monoclinic Cd15TcO8Te8 (C2) by r2SCAN (remark: the magnetic order is undecided) → net magnetic moment 0.09 μB/atom
(112)-oriented tetragonal Fe6GeSi surface (P4/mmm) by r2SCAN → surface energy 1.94 J/m2
triclinic Mg4TiN4 (P-1) by r2SCAN → bulk modulus 132 GPa
rhombohedral CaCu3Mn3RuO12 (R-3) by r2SCAN → shear modulus 116 GPa, Young's modulus 292 GPa
arsenopyrite-type RuAsS by HSE06 → formation energy -0.68 eV/atom
Ba15YZr4Ti12O48 (Cm) by r2SCAN → bulk modulus 135 GPa
BiSnO2Cl (Cmcm) by r²SCAN+rVV10 → calculated least direct gap 1.84 eV
tetragonal Th2SnN2 (I4/mmm) by r2SCAN → shear modulus 35 GPa, Young's modulus 88 GPa
(010)-oriented monoclinic CaLaMnNbO6 surface (Pc) by r²SCAN+U → adsorption energy of H on an anion 0.53 eV
tetradymite Bi2Te2S by HSE06 → calculated least direct gap 0.67 eV, calculated band gap with spin-orbit coupling 0.31 eV; vs experiment: band gap 0.22 eV (polycrystal, from the Seebeck coefficient against temperature)
triclinic Ca3La2Ag3TiF18 (P1) by PBE0 → calculated band gap 4.21 eV
tetragonal Mg2Zr2Ag (I4/mmm) by r2SCAN → density 5.34 g/cm³, energy above competing phases 1 meV/atom, cohesive energy 3.63 eV/atom, states at Fermi level 0.63 per eV per atom
cubic ZrFeSb (F-43m) by r2SCAN → shear modulus 71 GPa, Young's modulus 176 GPa
L21 LaCu2In by r2SCAN → shear modulus 24 GPa, Young's modulus 66 GPa
(221)-oriented tetragonal Ti2TaGe2 surface (P4/mbm) by r2SCAN → work function 4.25 eV
Cu2HgSiTe2Se2 (C2), interstitial Na by a hydrogen-like model (on r²SCAN+rVV10's band mass) (remark: a hydrogen-like estimate) → defect's donor level, below the conduction-band bottom 0.01 eV, defect's deepest level, from the nearer band edge 0.01 eV